DFT (PBE) gives a neutral Ni vacancy in HfNiSi [I-4m2] (under -0.75% of biaxial strain in the (001) plane (on the ordered crystal's own axes), 24-atom cell) a mean outward NN displacement Δr around the defect of -0.069 Å and a displacement d_max of the most displaced host atom of 0.232 Å.
DFT (PBE) predicts that D022 Ni₃V(100) surface [I4/mmm] (5.2 Å thick film) has a N(E) within ~0.2 eV of E_F of 1.421 states/eV per atom.
DFT (PBE) predicts that the Al_Si defect in willemite-II trisilicon tetranitride (site fraction 1/24) has a total spin magnetic moment of the cell of 0.992 Bohr magnetons and a largest single-site spin moment (m_max) of 0.064 Bohr magnetons.
DFT (PBE) gives RbMoRuAs2 [I-4m2] a calculated VBM–CBM gap of 0.00 eV.
DFT (PBE) predicts that the (010) surface of Ge2STe [Cm] (17.9 Å film) has an IP of 4.62 eV.
PET-OMat-S (machine-learned potential) predicts that monoclinic GePt₂Si [Pm] has an E_form of -0.56 eV atom⁻¹.
DFT (PBEsol) gives thiospinel copper thiochromite a magnetization M of 0.72 μB per atom. In experiments on CuCr2S4 (Fd-3m), the saturation moment per atom is 0.654 μB (normal spinel).
PBEsol+D3 gives a sheet of hexagonal indium(II) telluride [P6₃/mmc] (1L nanosheet) a calculated minimum direct band gap of 1.603 eV. In the lab, InTe (P63/mmc) shows a band gap of 1.8 eV (film, 2 layers, scanning tunnelling spectroscopy).
HSE06@PBE predicts that a sheet of orthorhombic tin(II) oxide [Pmn2₁] (thickness of 2 layers) has an IP of 5.78 eV. As measured, SnO (P4/nmm) has an ionisation energy of 4.65 eV (film, p-type, measured in air, photoelectron spectroscopy in air).
DFT (PBE) gives trigonal Ge₂Se₃Sn(11-20) surface [P3m1] (4.0 Å thick film) an electron affinity of 3.78 eV.
DFT (PBE) gives chalcopyrite CGSe(110) surface (7.8 Å thick film) an IP of 5.04 eV.
DFT (PBEsol) predicts that monoclinic LuO₇Si₂Y [C2] has a harmonic mean of the directional hole effective masses of 2.568 m_0, a Hill-averaged shear modulus G_H of 62.46 GPa, an E_Hill of 164.3 GPa, a max. Γ phonon freq. (computed cell) of 1062 1/cm and a mixing energy relative to Lu₂Si₂O₇ and Y₂Si₂O₇ in the C2/m structure of -0.384 meV per atom.